Compound, Space group, experiment, Functional, Remark, Atomic volume [Å^3/atom]
beta′-ZnAg, "Pm-3m, No. 221", volume 15.72 Å³/atom (diffraction), MACE-MPA-0 (machine-learned potential), -, 16
ReMoO6, P4/mnc, -, DFT-PBE, "doubtful: the cells may differ in a second way, such as a distortion that only some of them made, so their differences needn't come from the stated change", 14
sodium telluride (Na2Te), "Fm-3m, No. 225", volume 32.42 Å³/atom (diffraction), PET-OMat-S (machine-learned potential), -, 33
GaSc3N4, "Fmmm, No. 69", -, DFT-PBEsol, -, 11